Computed values

Na4P2S7 [Fmm2]
functional: r2SCAN+rVV10
magnetic moment: 0.0 μB/atom

FeNi2Pt [P4/mmm]
functional: r2SCAN+rVV10
formation energy: -0.2 eV/atom

copper(I) ferrite (CuFeO2) [Pna21]
functional: DFT (r2SCAN)
largest atomic moment: 3.47 μB
magnetisation: 0.00 T
lead of parallel spins over the best other order: -282.3 meV per magnetic atom
experiment: CuFeO2 (delafossite, rhombohedral, R-3m): saturation moment per atom 1.25 μB (powder, in a saturating field, 8 K, pulsed-field magnetization); CuFeO2 (R-3m): ordered moment 4.4 μB (for Fe, by neutron diffraction)

AgCl3 [P-6m2]
functional: DFT (PBE)
density: 2.57 g/cm³
energy above competing phases: 47 meV/atom
cohesive energy: 1.94 eV/atom

MgSn3 [Pm-3m]
functional: DFT (PBE)
magnetic moment: 0.0 μB/atom

Co3O4 [Cmmm], compare: structure
functional: DFT (PBE)
volume in PBE: 9.51 Å³ per atom
formation energy in PBE: -0.975 eV per atom
largest moment on an atom in PBE: 2.13 μB
experiment: Co3O4 (Fd-3m): volume 9.43 Å³/atom (296 K, diffraction), formation enthalpy -891 kJ/mol (298 K)

BiAsTe3 [R3m]
functional: r2SCAN+D4
formation energy: -0.1 eV/atom

Li5Lu5Mg2O12 [I-4m2]
functional: r2SCANh
magnetic moment: 0.0 μB/atom

Sb4O5Br2 [P21/c]
functional: r2SCAN+rVV10
formation energy: -1.3 eV/atom

CeMnAsO [P4/nmm]
functional: DFT (r2SCAN)
volume: 19 Å³/atom

NiPtO3 [Cmmm]
functional: r2SCAN+U
volume: 11 Å³/atom

CsCl-type CsI [Pm-3m]
functional: DD-RSH-CAM with spin-orbit coupling
computed band gap: 6.1 eV
experiment: band gap 6.2 eV

GdAuAl2 [Cmcm]
functional: DFT (r2SCAN)
largest atomic moment: 7.16 μB
magnetisation: 0.00 T
size of the spin polarisation at Fermi level: 0.0 %
lead of parallel spins over the best other order: -21 meV per magnetic atom

cubic barium ruthenium trioxide, no spin
functional: DFT (r2SCAN)
density: 7.44 g/cm³
cohesive energy: 5.33 eV/atom
states at Fermi level: 1.194 per eV per atom

lead nickelate (PbNiO3) [Pnma]
functional: PBE+U
magnetic moment: 0.0 μB/atom

Na3AuPb4 [Pmmn]
functional: r2SCAN+rVV10
volume: 30 Å³/atom